With DFT (PBEsol), we obtain for the (010) surface of BaN2 (space group C2/c) (8.7 Å film) an electron work function of 1.8 eV.
As measured, SnSSe (alloy, P-3m1) has a band gap of 1.59 eV (nanostructure, diffuse reflectance). Calculations on a sheet of SnSSe (space group P3m1) (1 layer) with HSE03 yield a calculated Eg of 1.5 eV.
With DFT (PBEsol), we obtain for Hf_Zr in Nb1 O4 Zr1 (space group P-4m2) (1/4 substitution) (remark: doubtful) an electronic density of states near the Fermi level (within about 0.4 eV) of 0.504 states/eV per atom.
Experiment gives the (110) surface of NdB6 (Pm-3m) a work function of 3.16 eV (single crystal, (110) face, 295 K, photoemission). With r2SCAN meta-GGA, we obtain for the (110) surface of NdB6 (space group Pm-3m) (5.8 Å film) an electron work function of 5.1 eV.